DFT results

Pb3ZrTi2O9 (space group Cmmm) by r2SCAN meta-GGA → volume per atom 13.0 A^3/atom
HfGeSi2O8 (space group P3m1), at 1.5 GPa by r2SCAN meta-GGA → volume per atom 20.4 A^3/atom
SrCd3F8 (space group Pm-3m), under 4 GPa by PET-OMat-S (machine-learned potential) → volume per atom 13.9 A^3/atom
Pb2SiSe4 (space group P21/c), biaxial ε∥ = -0.75%, (001) plane by GFN1-xTB (tight binding) → volume per atom 25.2 A^3/atom [measured: unstrained Pb2SiSe4 (P21/c): volume 27.97 Å³/atom (diffraction)]